DFT results

Calculations on pyrophanite (TiMnO3) [R-3] with DFT-PBE (remark: not the ground state; doubtful) yield a maximum atom-resolved spin moment of 4.355 μB. Experiment gives it an ordered moment of 4.6 μB (for Mn, neutron diffraction). Calculations on cubic perovskite barium titanate (-2.4% [110] uniaxial strain, lateral dimensions fixed) with rigid-ion Morse (force field) (remark: without LO-TO splitting) yield a highest phonon wavenumber at q = 0 (without LO–TO splitting) of 681 cm^-1. In the lab, unstrained BaTiO3 (P4mm) shows a highest zone-centre phonon of 519 cm⁻¹ (polycrystal, Raman). With DFT-PBE, we obtain for hexagonal sodium carbonate a mean atomic volume of 13 A^3/atom. In the lab, Na2CO3 (C2/m) shows a volume of 11.39 Å³/atom (110 K, diffraction). With PET-OMAD-S (machine-learned potential), we obtain for Rb2CdHfSe4 [P-6m2, hexagonal] (under biaxial strain of +0.75% in the (0001) plane) a strain energy per atom of 0.709 meV per atom and an average in-plane stress (tensile positive) of 0.452 GPa.